DFT results

wurtzite BeSe, +1.5% equibiaxial strain in (0001) by GGA-PBEsol → lattice constant a 3.673 Å, lattice constant c 5.940 Å, density 4.210 g/cm³, mean distance to the nearest neighbour 2.234 Å, shortest distance from Be to its first shell of neighbours 2.234 Å, longest distance from Be to its first shell of neighbours 2.245 Å; vs experiment: unstrained BeSe (sphalerite, F-43m): density 4.315 g/cm³
W2TiMoSe8 (Pmm2), under 1 GPa by r2SCAN+D3(BJ) → lattice constant a 3.318 Å, lattice constant b 12.71 Å, lattice constant c 5.793 Å, density 7.774 g/cm³, mean distance to the nearest neighbour 2.524 Å, shortest distance from W to its first shell of neighbours 2.519 Å
In5AlP5As (P3m1) by GGA-PBEsol → lattice constant a 4.131 Å, lattice constant c 20.26 Å, density 4.609 g/cm³, mean distance to the nearest neighbour 2.505 Å, shortest distance from In to its first shell of neighbours 2.536 Å, longest distance from In to its first shell of neighbours 2.620 Å
LuCo4B4 (P42/nmc) by GGA-PBE → lattice constant a 4.977 Å, lattice constant c 6.913 Å; vs experiment: a = 4.998, c = 6.947 Å (298 K)
GeSi3O8 (C2/m), +2% biaxial strain in the (100) plane by GGA-PBEsol → lattice constant a 8.333 Å, lattice constant b 5.583 Å, lattice constant c 4.341 Å, density 4.685 g/cm³, mean distance to the nearest neighbour 1.800 Å, shortest distance from O to its first shell of neighbours 1.782 Å
cubic perovskite BaMoO3 by GGA-PBE → lattice constant a 4.073 Å, density 6.914 g/cm³, mean distance to the nearest neighbour 2.205 Å; vs experiment: a = 4.04 Å (cubic perovskite), density 7.08 g/cm³ (cubic perovskite, theoretical density)
Fe2SiO4 (Fmm2) by DFT-LDA → lattice constant a 7.314 Å, lattice constant b 7.426 Å, lattice constant c 5.553 Å, density 4.487 g/cm³, mean distance to the nearest neighbour 1.730 Å, shortest distance from Si to its first shell of neighbours 1.636 Å; vs experiment: Fe2SiO4 (fayalite (olivine), Pnma): density 4.39 g/cm³
ordered MoS0.25Se1.75 (P3m1), +2% equibiaxial strain in (0001) by r2SCAN+D3(BJ) → lattice constant a 3.350 Å, lattice constant c 25.62 Å, density 6.457 g/cm³, mean distance to the nearest neighbour 2.521 Å, shortest distance from Se to its first shell of neighbours 2.536 Å, longest distance from Se to its first shell of neighbours 2.545 Å
MoReS3Se (Pmm2) by rev-vdW-DF2 → lattice constant a 3.160 Å, lattice constant b 12.50 Å, lattice constant c 5.531 Å, density 6.951 g/cm³, mean distance to the nearest neighbour 2.423 Å, shortest distance from Se to its first shell of neighbours 2.544 Å
ordered InP0.6As0.4 (R3m), +1.2% equibiaxial strain in (0001) by GGA-PBEsol → lattice constant a 4.267 Å, lattice constant c 51.27 Å, density 5.033 g/cm³, mean distance to the nearest neighbour 2.573 Å, shortest distance from P to its first shell of neighbours 2.550 Å, longest distance from P to its first shell of neighbours 2.587 Å
ordered Cd0.8Zn0.2O (R-3m) by GGA-PBEsol → lattice constant a 3.259 Å, lattice constant c 40.27 Å, density 8.000 g/cm³, mean distance to the nearest neighbour 2.295 Å, shortest distance from Zn to its first shell of neighbours 2.194 Å, longest distance from Zn to its first shell of neighbours 2.194 Å
delafossite CuInO2 (R-3m), +0.5% biaxial strain in the (10-10) plane by GGA-PBEsol → lattice constant a 3.302 Å, lattice constant c 17.39 Å, density 6.350 g/cm³, mean distance to the nearest neighbour 1.919 Å, shortest distance from O to its first shell of neighbours 1.830 Å, longest distance from O to its first shell of neighbours 1.830 Å; vs experiment: unstrained CuInO2 (delafossite, R-3m): a = 3.292, c = 17.388 Å
Co4AgCu3 (I4/mmm) by GGA-PBE → lattice constant a 3.552 Å, lattice constant c 15.48 Å, density 9.086 g/cm³, mean distance to the nearest neighbour 2.512 Å, shortest distance from Cu to its first shell of neighbours 2.512 Å, longest distance from Cu to its first shell of neighbours 2.693 Å
Hf3N2O3 (Cmcm), under 6 GPa by GGA-PBE → lattice constant a 4.027 Å, lattice constant b 10.47 Å, lattice constant c 10.48 Å, density 9.189 g/cm³, mean distance to the nearest neighbour 2.079 Å
W2C (P-31m), -2.25% equibiaxial strain in (0001) by r²SCAN → lattice constant a 5.117 Å, lattice constant c 4.871 Å, density 17.12 g/cm³, mean distance to the nearest neighbour 2.086 Å, shortest distance from W to its first shell of neighbours 2.080 Å, longest distance from W to its first shell of neighbours 2.108 Å; vs experiment: unstrained W2C (P-31m): a = 5.19, c = 4.724 Å (neutron powder diffraction); unstrained W2C (hexagonal): density 17.3 g/cm³ (theoretical (fully dense), approximate)
ZrSiO4 (F-43m) by GGA-PBE (remark: doubtful) → lattice constant a 8.293 Å, mean distance from the Zr site to its 4 nearest neighbours 1.956 Å
Ru2PtAgAl (I4mm), +1.5% [110] uniaxial strain by GGA-PBEsol → lattice constant a 2.889 Å, lattice constant c 17.23 Å, density 12.29 g/cm³, mean distance to the nearest neighbour 2.602 Å, shortest distance from Pt to its first shell of neighbours 2.690 Å, longest distance from Pt to its first shell of neighbours 2.889 Å
GaAlO3 (R3m), -2% equibiaxial strain in (0001) by GGA-PBEsol → lattice constant a 3.025 Å, lattice constant c 35.68 Å, density 5.098 g/cm³, mean distance to the nearest neighbour 1.882 Å, shortest distance from O to its first shell of neighbours 1.747 Å, longest distance from O to its first shell of neighbours 2.097 Å
tetragonal HfO2, +1% equibiaxial strain in (001) by GGA-PBEsol → lattice constant a 3.588 Å, lattice constant c 5.111 Å, density 10.63 g/cm³, mean distance to the nearest neighbour 2.067 Å, shortest distance from Hf to its first shell of neighbours 2.067 Å, longest distance from Hf to its first shell of neighbours 2.067 Å; vs experiment: unstrained HfO2 (phase not stated): density 10.108 g/cm³ (X-ray diffraction)
ordered Ta0.5Nb0.5MoAs2 (Pm), -1.2% equibiaxial strain in (001) by GGA-PBE → lattice constant a 6.044 Å, lattice constant b 3.414 Å, lattice constant c 6.607 Å, density 9.323 g/cm³, mean distance to the nearest neighbour 2.549 Å, shortest distance from Ta to its first shell of neighbours 2.573 Å
TiTaCo3Al3 (Pmm2), at 3 GPa by GGA-PBEsol → lattice constant a 3.599 Å, lattice constant b 3.779 Å, lattice constant c 7.663 Å, density 7.753 g/cm³, mean distance to the nearest neighbour 2.545 Å, shortest distance from Ta to its first shell of neighbours 2.619 Å
CuIn3 (C2/m) by GGA-PBEsol → lattice constant a 5.818 Å, lattice constant b 3.392 Å, lattice constant c 8.856 Å, density 7.944 g/cm³, mean distance to the nearest neighbour 2.793 Å, β of the conventional cell 102.6 °
In6TeSSe4, sheet by r²SCAN → lattice constant a 4.065 Å, lattice constant b 21.04 Å, mean distance to the nearest neighbour 2.639 Å, height between the outermost atoms 5.612 Å, shortest distance from S to its first shell of neighbours 2.534 Å, longest distance from S to its first shell of neighbours 2.554 Å
ordered In0.75Ga0.25P0.5As0.5 (Amm2), under 0.5 GPa by GGA-PBEsol → lattice constant a 4.150 Å, lattice constant b 8.274 Å, lattice constant c 11.73 Å, density 5.161 g/cm³, mean distance to the nearest neighbour 2.489 Å, shortest distance from P to its first shell of neighbours 2.398 Å
Ti2CoAl3 (P4mm), under 7.5 GPa by GGA-PBEsol → lattice constant a 2.846 Å, lattice constant c 10.13 Å, density 4.771 g/cm³, mean distance to the nearest neighbour 2.556 Å, shortest distance from Ti to its first shell of neighbours 2.693 Å, longest distance from Ti to its first shell of neighbours 2.846 Å
epsilon-Au3In, +0.8% [100] uniaxial strain by GGA-PBEsol → lattice constant a 4.744 Å, lattice constant b 5.876 Å, lattice constant c 5.137 Å, density 16.36 g/cm³, mean distance to the nearest neighbour 2.917 Å, shortest distance from In to its first shell of neighbours 2.915 Å; vs experiment: Au3In (Pmmn): a = 4.746, b = 5.864, c = 5.168 Å (X-ray diffraction, on the paper's own axes)
ordered Ga0.75Al0.25Sb (P3m1) by GGA-PBEsol → lattice constant a 4.311 Å, lattice constant c 14.21 Å, density 5.251 g/cm³, mean distance to the nearest neighbour 2.645 Å
ordered Zr0.75Ti0.25N (R-3m), -2% equibiaxial strain in (0001) by GGA-PBEsol → lattice constant a 3.102 Å, lattice constant c 31.47 Å, density 7.174 g/cm³, mean distance to the nearest neighbour 2.206 Å, shortest distance from Zr to its first shell of neighbours 2.244 Å, longest distance from Zr to its first shell of neighbours 2.249 Å
ordered Ge0.8Si0.2 (Imma), -2.25% equibiaxial strain in (010) by GGA-PBEsol → lattice constant a 3.893 Å, lattice constant b 4.037 Å, lattice constant c 27.51 Å, density 4.895 g/cm³, mean distance to the nearest neighbour 2.400 Å, shortest distance from Ge to its first shell of neighbours 2.408 Å
Si2GeSn (R3m) by GGA-PBEsol → lattice constant a 4.080 Å, lattice constant c 20.00 Å, density 4.275 g/cm³, mean distance to the nearest neighbour 2.422 Å
CdZn2O3 (Imm2), +1.5% equibiaxial strain in (001) by GGA-PBEsol → lattice constant a 3.351 Å, lattice constant b 10.16 Å, lattice constant c 4.613 Å, density 6.155 g/cm³, mean distance to the nearest neighbour 2.005 Å, shortest distance from Zn to its first shell of neighbours 1.966 Å
Sn2GePb (P3m1), -3% uniaxial strain along [0001] by GGA-PBEsol → lattice constant a 4.536 Å, lattice constant c 7.277 Å, density 6.623 g/cm³, mean distance to the nearest neighbour 2.731 Å, shortest distance from Pb to its first shell of neighbours 2.702 Å, longest distance from Pb to its first shell of neighbours 2.822 Å